Computed values

Pt5SnSb (P4/mmm) (at 12 GPa) was studied in r²SCAN, where its lattice parameter a equals 3.939 Å, its length of lattice vector c equals 7.544 Å, its theoretical density equals 17.25 g/cm^3, its average distance from each atom to its closest neighbor equals 2.683 Å, its shortest Sn nearest-neighbour distance equals 2.785 Å and its maximum first-shell Sn–neighbour separation r_max equals 2.815 Å.
Within rVV10, TaNbW6S12Se4 (Imm2) is found to have a lattice parameter a of 3.278 Å, a cell parameter along the b axis of 50.51 Å, a length of lattice vector c of 5.678 Å, a theoretical density of 7.338 g/cm^3 and an average distance from each atom to its closest neighbor of 2.489 Å.
Within HSE06, Ba2SO (Pnnm) is found to have a lattice parameter a of 7.389 Å, a cell parameter along the b axis of 7.578 Å, a length of lattice vector c of 3.886 Å, a theoretical density of 4.926 g/cm^3 and an average distance from each atom to its closest neighbor of 2.768 Å.
MnRu4Ge3 (I4/mmm) was studied in PBEsol, where its lattice parameter a equals 4.221 Å, its length of lattice vector c equals 11.93 Å, its theoretical density equals 10.58 g/cm^3 and its average distance from each atom to its closest neighbor equals 2.562 Å.
Experiment gives Rb2Pt3S4 (Fmmm) a = 6.39, b = 10.84, c = 13.3 Å (diffraction, on the paper's own axes). Rb2Pt3S4 (Fmmm) was studied in PBEsol, where its lattice parameter a equals 6.382 Å, its cell parameter along the b axis equals 10.85 Å, its length of lattice vector c equals 12.83 Å, its theoretical density equals 6.613 g/cm^3, its average distance from each atom to its closest neighbor equals 2.603 Å and its shortest Rb nearest-neighbour distance equals 3.516 Å.
Within r²SCAN, MoCdN2 (P63mc) is found to have a lattice parameter a of 2.968 Å, a length of lattice vector c of 12.60 Å, a theoretical density of 8.170 g/cm^3, an average distance from each atom to its closest neighbor of 2.110 Å, a shortest Mo nearest-neighbour distance of 2.078 Å and a maximum first-shell Mo–neighbour separation r_max of 2.126 Å.
Within PBEsol, AgBa2LiP2 (P-6m2) is found to have a lattice parameter a of 4.459 Å, a length of lattice vector c of 8.729 Å, a theoretical density of 4.987 g/cm^3 and an average distance from each atom to its closest neighbor of 2.838 Å.
ZrAl2BaO6 (P4/mmm) (at 10 gigapascals) was studied in r²SCAN, where its lattice parameter a equals 3.692 Å, its length of lattice vector c equals 7.347 Å, its theoretical density equals 6.276 g/cm^3, its average distance from each atom to its closest neighbor equals 1.972 Å, its shortest Zr nearest-neighbour distance equals 2.424 Å and its maximum first-shell Zr–neighbour separation r_max equals 2.611 Å.